Computed values

WC predicts that cubic rubidium silver fluoride (RbAgF<sub>3</sub>) (space group Pm-3m) ([111] axis strained uniaxially by -0.5%) has an average DOS within approximately ±0.2 eV of the Fermi level of 0.256 states/eV per atom.

DFT-LDA gives tetragonal intermetallic Mg<sub>2</sub>PdZn (space group P4/mmm) (remark: doubtful) a mean magnitude of the group velocity on the Fermi surface of 9.818 10⁵ m/s.

PET-MAD-S 1.6 (machine-learned potential) gives VSiC2 (space group P3m1) an elastic stiffness constant C<sub>44</sub> of 92.31 GPa, a ν<sub>H</sub> of 0.271, an isotropic aggregate V<sub>P</sub> of 9.676 km/s, a transverse elastic wave velocity in the polycrystal of 5.423 km/s and a Debye temperature from elastic wave velocities of 810.9 K.

DFT (PBEsol) predicts that monoclinic intermetallic NiAl<sub>7</sub> (space group C2/m) (-0.75% biaxial strain parallel to (001)) has a mean atomic volume of 14.9 Å^3/atom.

PET-OMAD-S (machine-learned potential) gives Si5C4Ge (space group R3m) an elastic stiffness constant C<sub>11</sub> of 310.6 GPa, an elastic stiffness constant C<sub>12</sub> of 111.0 GPa, an elastic stiffness constant C<sub>13</sub> of 15.34 GPa, an elastic stiffness constant C<sub>33</sub> of 144.7 GPa and an elastic stiffness constant C<sub>44</sub> of -394.4 GPa.

WC predicts that a nanosheet of InI (indium(I) iodide) has a calculated minimum direct band gap of 1.923 eV.

r2SCAN meta-GGA predicts that trigonal zirconium tantalum niobium nitride (ZrTa<sub>3</sub>Nb<sub>4</sub>N<sub>8</sub>) (space group P3m1) ((0001) biaxial strain, ε<sub>∥</sub> = +1%, ε<sub>⊥</sub> = 0) has an average DOS within approximately ±0.4 eV of the Fermi level of 0.227 states/eV per atom, an energy relative to the unstrained structure of 5.248 meV/atom and an average in-plane stress (tensile positive) of 7.950 GPa.

DFT (PBE) gives M'-YTaO4 (space group P2/c) a formation energy of -3.29 eV atom⁻¹. In experiments on YTaO4 (P2/c), the formation enthalpy is -2067 kJ/mol (M' monoclinic, powder, 298 K, oxide melt solution calorimetry with literature oxide enthalpies).

DFT (PBE) predicts that monoclinic ordered MnS<sub>0.5</sub>Se<sub>0.5</sub> (space group P2<sub>1</sub>/m) has an avg. 1NN shell distance (Mn site) of 2.817 Å.

DFT (PBEsol) predicts that HfWO4 (space group P4/mmm) (+3% biaxial strain in the (110) plane) has a cell length a of 3.554 Å, a cell parameter along the c axis of 5.003 Å, a volumetric mass density of 11.22 g cm⁻³, a ⟨d<sub>NN</sub>⟩ of 2.155 Å, a shortest W nearest-neighbour distance of 2.146 Å and a maximum first-shell W–neighbour separation r<sub>max</sub> of 2.146 Å.

mBJ gives tetragonal perovskite PTO (+0.8% biaxial strain parallel to (110)) (remark: doubtful) an electron effective mass of 1.12 mₑ.

DFT (PBEsol) gives orthorhombic ordered CuAl<sub>0.5</sub>Ga<sub>0.5</sub>O<sub>2</sub> (space group Imm2) ((001) biaxial strain, ε<sub>∥</sub> = +1%, ε<sub>⊥</sub> = 0) (remark: doubtful) a directionally averaged hole effective mass (harmonic mean) of 5.842 mₑ.

r2SCAN meta-GGA predicts that HgBe3S2Se2 (space group Pmm2) (-1% biaxial strain in the (010) plane) has a cell length a of 3.615 Å, a unit-cell parameter b of 3.710 Å, a cell parameter along the c axis of 10.80 Å, a volumetric mass density of 5.154 g cm⁻³, a ⟨d<sub>NN</sub>⟩ of 2.210 Å and a shortest Be nearest-neighbour distance of 2.119 Å.

r2SCAN meta-GGA predicts that trigonal Nb<sub>5</sub>MoC<sub>3</sub>N<sub>3</sub> (space group P3m1) (+1.5% biaxial strain parallel to (0001)) has a mean atomic volume of 11.0 Å^3/atom.

DFT-LDA gives rhombohedral Hf<sub>2</sub>CN (space group R-3m) a calculated E<sub>g</sub> of 0.00 eV.

SevenNet-0 (machine-learned potential) gives KBiO2 (space group R-3m) (remark: without LO-TO splitting) a highest phonon wavenumber at q = 0 (without LO–TO splitting) of 394 cm⁻¹.

DFT (PBE) predicts that trigonal intermetallic Ag<sub>2</sub>Ga<sub>3</sub> (space group P-3m1) has a mean atomic volume of 19.6 Å^3/atom.

DFT (PBE) predicts that tetragonal intermetallic Mn<sub>3</sub>Sn (space group I4/mmm) has a magnetization M of 0.26 μB per atom.

revPBE gives SiTi (space group Fm-3m) (remark: without LO-TO splitting) a highest phonon wavenumber at q = 0 (without LO–TO splitting) of 385 cm⁻¹.

MACE-MPA-0 (machine-learned potential) predicts that RuRhAl2 (space group P4/mmm) (-2% uniaxial strain along [110]) has a frequency of the lowest Γ-point optical mode (negative values denote imaginary frequencies) of 132.8 cm⁻¹.

DFT (PBEsol) predicts that rhombohedral zirconium vanadium tungsten carbide (ZrVWC<sub>2</sub>) (space group R3m) has an average DOS within approximately ±0.2 eV of the Fermi level of 0.335 states/eV per atom.

DFT (PBE) gives tetragonal Al<sub>2</sub>PN (space group P-4m2) a density of states at the Fermi level of 0.088 states/eV per atom.

DFT (PBEsol) predicts that trigonal GeSi<sub>2</sub> (space group P-3m1) (+2.4% biaxial strain parallel to (0001)) (remark: without LO-TO splitting) has a highest phonon wavenumber at q = 0 (without LO–TO splitting) of 481 cm⁻¹.

DFT (PBEsol) predicts that cubic silver selenide (AgSe) (space group F-43m) has a bulk elastic modulus of 63 GPa.